Calculated properties

With PET-OMAD-S (machine-learned potential), we obtain for rock-salt HfC (Fm-3m) a volume per atom of 12.2 A^3/atom.
With DFT-PBE, we obtain for cubic In<sub>4</sub>Sb<sub>3</sub>As (P-43m) a volume per atom of 34.7 A^3/atom.
Experimentally, unstrained ZnO (P63mc) has a volume of 11.90 Å³/atom (298 K, diffraction). With rigid-ion Morse (force field), we obtain for zinc-blende ZnO ((001)-plane biaxial strain: +0.75%) a volume per atom of 11.7 A^3/atom.
In experiments on unstrained Nb3Sn (Pm-3n), the volume is 18.64 Å³/atom (diffraction). Calculations on cubic niobium stannide ((001)-plane biaxial strain: +0.5%) with DFT-r2SCAN yield a volume per atom of 18.7 A^3/atom.
As measured, LaCu2 (P6/mmm) has a volume of 20.81 Å³/atom (diffraction). Calculations on LaCu2 (P6/mmm) with DFT-PBE yield a volume per atom of 20.8 A^3/atom.
With SCAN, we obtain for tetragonal GaAl<sub>2</sub>P<sub>2</sub>As (I-4m2) a volume per atom of 21.1 A^3/atom.
Experimentally, AgBr (Fm-3m) has a volume of 24.04 Å³/atom (diffraction). Calculations on rock-salt AgBr (Fm-3m) with PET-OMAD-S (machine-learned potential) yield a volume per atom of 22.9 A^3/atom.
Calculations on trigonal TiMoC (P3m1) with revPBE yield a volume per atom of 12.8 A^3/atom.
Calculations on rhombohedral LiScS<sub>2</sub> (R-3m) with optB88-vdW yield a volume per atom of 18.0 A^3/atom.
With DFT-r2SCAN, we obtain for tetragonal Ti<sub>2</sub>ZrC<sub>3</sub> (I4/mmm) a volume per atom of 11.2 A^3/atom.
Experiment gives ZrC (Fm-3m) at ambient pressure a volume of 12.98 Å³/atom (298 K, diffraction). With DFT-r2SCAN, we obtain for rock-salt zirconium monocarbide (at 3 GPa) a volume per atom of 12.9 A^3/atom.
With DFT-PBEsol, we obtain for cubic Sn<sub>3</sub>PbTe<sub>4</sub> (Pm-3m) a volume per atom of 31.5 A^3/atom.
Experiment gives Li2Te (Fm-3m) at ambient pressure a volume of 22.93 Å³/atom (diffraction). Calculations on antifluorite Li2Te (Fm-3m) (at 3 GPa) with DFT-PBEsol yield a volume per atom of 20.4 A^3/atom.
Measurements on AlAs (F-43m) find a volume of 22.67 Å³/atom (diffraction). With PET-OMAD-S (machine-learned potential), we obtain for zinc-blende aluminum arsenide a volume per atom of 22.9 A^3/atom.
Calculations on CaAl2Si2-type BaCd2As2 (P-3m1) with DFT (LDA) yield a volume per atom of 25.9 A^3/atom.
With DFT-r2SCAN, we obtain for PdPtSn2 (P-3m1) a volume per atom of 20.2 A^3/atom.
Experiment gives unstrained SrS (Fm-3m) a volume of 27.27 Å³/atom (diffraction). With DFT (LDA), we obtain for rock-salt strontium sulphide (Fm-3m) (uniaxial [111] strain of +2.4%) a volume per atom of 26.0 A^3/atom.
In the lab, TiCu (P4/mmm) shows a volume of 14.08 Å³/atom (diffraction). Calculations on delta-TiCu with DFT-PBEsol yield a volume per atom of 13.7 A^3/atom.
With PET-OMAD-S (machine-learned potential), we obtain for tetragonal ditantalum silicide (I4/mcm) ((110)-plane biaxial strain: +1%) a volume per atom of 16.0 A^3/atom.
Measurements on TaC (Fm-3m) find a volume of 11.04 Å³/atom (diffraction). Calculations on rock-salt tantalum monocarbide with DFT-PBEsol yield a volume per atom of 11.0 A^3/atom.
With DFT-r2SCAN, we obtain for hexagonal AgCu<sub>2</sub>In (P-6m2) a volume per atom of 17.7 A^3/atom.
With DFT-PBE, we obtain for Ga3P2Sb (I-4m2) a volume per atom of 24.1 A^3/atom.
Calculations on CuAu-ordered GaAlAs2 (P-4m2) with DFT-PBE yield a volume per atom of 23.8 A^3/atom.
Measurements on unstrained CsO2 (I4/mmm) find a volume of 24.55 Å³/atom (diffraction). Calculations on tetragonal CsO2 (I4/mmm) (+2% biaxial strain in the (110) plane) with DFT-PBEsol yield a volume per atom of 23.0 A^3/atom.